DFT results

Mg2Zn3S3Te2 in R3m by r2SCAN+rVV10 => average volume per atom 24.1 Å³/atom
Na2ThAs2 in P-3m1 by r2SCAN+SOC => ΔE_f -1.06 eV per atom
La4Ti3O12 in R-3, -1.2% biaxial strain in the (11-20) plane by HISS => calculated direct band gap 5.207 eV [measured: unstrained La4Ti3O12 (R-3): band gap = 3.95 eV (powder, diffuse reflectance onset)]
trigonal TlInMo2O8 in P-3m1, #164 by rev-vdW-DF2+U (remark: doubtful) => harmonic mean of the directional hole effective masses 2.780 m_0
rhombohedral In7As2Sb5 in R3m, #160 by r2SCAN meta-GGA => lowest optical phonon frequency at Γ (imaginary shown as negative) 21.40 1/cm, directionally averaged lattice thermal conductivity κ_L at room temperature 9.695 W/(m·K), in-plane (⊥ c) lattice thermal conductivity at room temperature 10.05 W/(m·K), lattice thermal conductivity in the c direction at room temperature 8.982 W/(m·K), orientation-averaged phonon thermal conductivity at room temperature for isotopically pure material 9.729 W/(m·K)
orthorhombic NbReMo2Se8 in Pmm2, #25 by r2SCAN+D3(BJ) => average volume per atom 20.5 Å³/atom
tetragonal Cs2SiCl5I in I4mm, #107 by HSE06 hybrid DFT => bulk elastic modulus 9 GPa
Sn3Ge3N8 in R-3m by GGA-PBEsol (remark: doubtful) => harmonic mean of the directional hole effective masses 1.115 m_0
tetragonal Au4Pd3 in I4/mmm, #139, on the lattice of Au4Cu3 by EAM (force field) (remark: doubtful: it relaxed to a cell whose proportions differ from the given one's by over 8%; without LO-TO splitting) => highest-frequency Γ mode without LO–TO splitting 208 1/cm
InAlB2Sb3P in Pmm2 by GGA-PBEsol => average volume per atom 22.1 Å³/atom
tetragonal ordered Cd0.4Zn0.6S in I-4m2, #119 by r2SCAN+rVV10 => average volume per atom 21.5 Å³/atom
tetragonal ordered Al0.5In0.5O in I4mm, #107 by GGA-PBEsol => largest normal-mode wavenumber at the simulation cell's Brillouin-zone center 695.5 1/cm, ΔE_mix vs. I4/mmm InO and I4/mmm AlO -38.52 meV atom⁻¹
orthorhombic Ca2PF in Pmmn, #59, +3% biaxial strain in the (001) plane, other dimensions held by r2SCAN meta-GGA (remark: without LO-TO splitting) => highest-frequency Γ mode without LO–TO splitting 317 1/cm
L12 Pt3Ag in Pm-3m, +2% uniaxial strain along [110], other dimensions held by LAK => calculated band gap 0.00 eV
Mn3CoSn8 in P422 by GGA-PBEsol (remark: doubtful; without LO-TO splitting) => highest-frequency Γ mode without LO–TO splitting 233 1/cm
Si3Al5 in Cmmm by HSE06 hybrid DFT => ΔE_f 0.21 eV per atom
tetragonal CuScSe2 in P4/mmm, #123 by DFT-LDA => average volume per atom 18.2 Å³/atom
triclinic CaMg3Sb2N6 in P1, #1 by PET-OMat-S (machine-learned potential) (remark: without LO-TO splitting) => highest-frequency Γ mode without LO–TO splitting 737 1/cm
monoclinic Be2Ge2BiSb3 in C2, #5 by GGA-PBEsol => average volume per atom 25.6 Å³/atom
ZrTaAg in P4/nmm by GGA-PBEsol => ρλ perpendicular to the c-axis 8.275 10⁻¹⁶ Ω m², ρλ along the c-axis 14.85 10⁻¹⁶ Ω m², Voigt-Reuss-Hill Poisson ratio ν_VRH 0.337, isotropic aggregate V_P 4.355 km/s, polycrystalline transverse sound velocity 2.161 km/s, θ_D from elastic constants 272.3 K
trigonal CaCo2As2 in P-3m1, #164 by SCAN => DOS within ~0.2 eV of E_F 0.782 states/eV per atom
tetragonal KSe4S4 in I-4, #82 by GGA-PBEsol (remark: doubtful: it relaxed to a cell whose proportions differ from the given one's by over 8%) => DOS within ~0.4 eV of E_F 0.437 states/eV per atom, largest normal-mode wavenumber at the simulation cell's Brillouin-zone center 461.4 1/cm, ΔE_mix vs. I-4m2 KS8 and I-4m2 KSe8 23.91 meV atom⁻¹
triclinic ordered CoIrSb2Te0.5Se1.5 in P1, #1 by HSE06 hybrid DFT => average volume per atom 19.4 Å³/atom
monoclinic La2Ti2O7 in C2/m, #12 by vdW-DF3-opt2 => average volume per atom 16.5 Å³/atom [measured: La2Ti2O7 (P21): volume = 12.65 Å³/atom (diffraction)]